Q: What does r2SCAN+rVV10 give for cubic AlNaK$_{2}$F$_{6}$ (Fm$\bar{3}$m, #225) (remark: without LO-TO splitting)?
A: The maximum zone-center phonon frequency (no LO-TO splitting) is 599 cm⁻¹.
In the lab, AlNaK2F6 (Fm-3m) shows a highest zone-centre phonon of 590 cm⁻¹ (infrared band).

Q: What does r2SCAN+rVV10 give for tetragonal ordered Hg$_{0.5}$Zn$_{0.5}$BeTe$_{2}$ (I$\bar{4}$, #82) (remark: without LO-TO splitting)?
A: The maximum zone-center phonon frequency (no LO-TO splitting) is 471 cm⁻¹.

Task: estimate the DFT (r2SCAN) result for orthorhombic W$_{2}$Na$_{2}$O$_{7}$ (Cmce, #64) (remark: without LO-TO splitting).
Answer: maximum zone-center phonon frequency (no LO-TO splitting) 985 cm⁻¹

Q: What does DFT (r2SCAN) give for wollastonite (CaSiO$_{3}$) (P$\bar{1}$, #2) (remark: without LO-TO splitting)?
A: The maximum zone-center phonon frequency (no LO-TO splitting) is 1071 cm⁻¹.

Task: estimate the DFT (r2SCAN) result for monoclinic Ca$_{3}$K$_{2}$Si$_{3}$O$_{10}$ (C2/c, #15) (remark: without LO-TO splitting).
Answer: maximum zone-center phonon frequency (no LO-TO splitting) 1078 cm⁻¹

Q: What does r2SCAN+rVV10 give for monoclinic RbScS$_{2}$O$_{8}$ (C2/m, #12) (remark: without LO-TO splitting)?
A: The maximum zone-center phonon frequency (no LO-TO splitting) is 1285 cm⁻¹.

Task: estimate the r2SCAN+rVV10 result for cubic perovskite TaNaO$_{3}$ (remark: without LO-TO splitting).
Answer: maximum zone-center phonon frequency (no LO-TO splitting) 598 cm⁻¹

Q: What does hybrid DFT (HSE06) give for monoclinic Pb$_{2}$TeO$_{5}$ (C2/c, #15) (remark: without LO-TO splitting)?
A: The maximum zone-center phonon frequency (no LO-TO splitting) is 719 cm⁻¹.

Task: estimate the r2SCAN+rVV10 result for tetragonal AlK$_{2}$F$_{5}$ (P4/mmm, #123) (remark: without LO-TO splitting).
Answer: maximum zone-center phonon frequency (no LO-TO splitting) 641 cm⁻¹

Task: estimate the r2SCAN+rVV10 result for tetragonal ordered Rb$_{0.8}$K$_{1.2}$TlCl$_{3}$ (P4/mmm, #123) (remark: without LO-TO splitting).
Answer: maximum zone-center phonon frequency (no LO-TO splitting) 201 cm⁻¹

Q: What does r2SCAN+rVV10 give for RbYSe2 (R-3m) (remark: without LO-TO splitting)?
A: The maximum zone-center phonon frequency (no LO-TO splitting) is 212 cm⁻¹.

Task: estimate the r2SCAN+rVV10 result for monoclinic AuTlCl$_{4}$ (C2/c, #15) (remark: without LO-TO splitting).
Answer: maximum zone-center phonon frequency (no LO-TO splitting) 352 cm⁻¹

Q: What does r2SCAN+rVV10 give for trigonal V$_{2}$ZrO$_{6}$F$_{2}$ (P$\bar{3}$m1, #164) (remark: without LO-TO splitting)?
A: The maximum zone-center phonon frequency (no LO-TO splitting) is 1029 cm⁻¹.

Q: What does DFT (r2SCAN) give for Ca3In2Si3O12 (Ia-3d) (remark: without LO-TO splitting)?
A: The maximum zone-center phonon frequency (no LO-TO splitting) is 984 cm⁻¹.

Q: What does hybrid DFT (HSE06) give for CaB2O4 (Pbcn) (remark: without LO-TO splitting)?
A: The maximum zone-center phonon frequency (no LO-TO splitting) is 1623 cm⁻¹.

Q: What does r2SCAN+rVV10 give for TlLaTe2 (R-3m) (remark: without LO-TO splitting)?
A: The maximum zone-center phonon frequency (no LO-TO splitting) is 139 cm⁻¹.

Q: What does r2SCAN+rVV10 give for orthorhombic CdCu$_{2}$SiSe$_{4}$ (Pmn2$_{1}$, #31) (remark: without LO-TO splitting)?
A: The maximum zone-center phonon frequency (no LO-TO splitting) is 417 cm⁻¹.

Task: estimate the hybrid DFT (HSE06) result for rhombohedral HgSrO$_{2}$ (R$\bar{3}$m, #166) (remark: without LO-TO splitting).
Answer: maximum zone-center phonon frequency (no LO-TO splitting) 667 cm⁻¹

Task: estimate the DFT (r2SCAN) result for trigonal CuMgScAsP (P3m1, #156) (remark: without LO-TO splitting).
Answer: maximum zone-center phonon frequency (no LO-TO splitting) 355 cm⁻¹

Q: What does hybrid DFT (HSE06) give for orthorhombic Hf$_{2}$O$_{5}$CF$_{2}$ (Amm2, #38) (remark: without LO-TO splitting)?
A: The maximum zone-center phonon frequency (no LO-TO splitting) is 1699 cm⁻¹.

Q: What does hybrid DFT (HSE06) give for cubic PbBaSi$_{2}$O$_{6}$ (Fm$\bar{3}$m, #225) (remark: without LO-TO splitting)?
A: The maximum zone-center phonon frequency (no LO-TO splitting) is 737 cm⁻¹.

Q: What does r2SCAN+rVV10 give for rhombohedral Pb$_{3}$CaBr$_{8}$ (R$\bar{3}$m, #166) (remark: without LO-TO splitting)?
A: The maximum zone-center phonon frequency (no LO-TO splitting) is 226 cm⁻¹.

Q: What does r2SCAN+rVV10 give for cubic CaLiSb (F$\bar{4}$3m, #216) (remark: without LO-TO splitting)?
A: The maximum zone-center phonon frequency (no LO-TO splitting) is 248 cm⁻¹.

Task: estimate the DFT (r2SCAN) result for LiNbO3-type MgTiO3 (R3c) (remark: without LO-TO splitting).
Answer: maximum zone-center phonon frequency (no LO-TO splitting) 797 cm⁻¹
In the lab, MgTiO3 (R-3) shows a highest zone-centre phonon of 714 cm⁻¹ (powder, 293 K, Raman spectroscopy).

Q: What does r2SCAN+rVV10 give for rhombohedral LiBe$_{2}$BO$_{3}$F$_{2}$ (R32, #155) (remark: without LO-TO splitting)?
A: The maximum zone-center phonon frequency (no LO-TO splitting) is 1314 cm⁻¹.

Task: estimate the DFT (r2SCAN) result for K3AlF6 (Fm-3m) (remark: without LO-TO splitting).
Answer: maximum zone-center phonon frequency (no LO-TO splitting) 597 cm⁻¹

Q: What does DFT (r2SCAN) give for wurtzite SiC (remark: without LO-TO splitting)?
A: The maximum zone-center phonon frequency (no LO-TO splitting) is 846 cm⁻¹.
In the lab, SiC (3-layer polytype, F-43m) shows a highest zone-centre phonon of 795 cm⁻¹ (Raman).

Q: What does hybrid DFT (HSE06) give for CaAu2Cl4 (I4/mcm) (remark: without LO-TO splitting)?
A: The maximum zone-center phonon frequency (no LO-TO splitting) is 346 cm⁻¹.

Task: estimate the r2SCAN+rVV10 result for orthorhombic BeRbBr$_{3}$ (Immm, #71) (remark: without LO-TO splitting).
Answer: maximum zone-center phonon frequency (no LO-TO splitting) 570 cm⁻¹

Task: estimate the r2SCAN+rVV10 result for cubic Be$_{6}$Li$_{6}$K$_{8}$GeF$_{30}$ (Pm$\bar{3}$, #200) (remark: without LO-TO splitting).
Answer: maximum zone-center phonon frequency (no LO-TO splitting) 894 cm⁻¹

Q: What does DFT (r2SCAN) give for triclinic TcVO$_{6}$ (P1, #1) (remark: without LO-TO splitting)?
A: The maximum zone-center phonon frequency (no LO-TO splitting) is 1010 cm⁻¹.

Task: estimate the DFT (r2SCAN) result for monoclinic Cs$_{2}$PoSeS (Cc, #9) (remark: without LO-TO splitting).
Answer: maximum zone-center phonon frequency (no LO-TO splitting) 294 cm⁻¹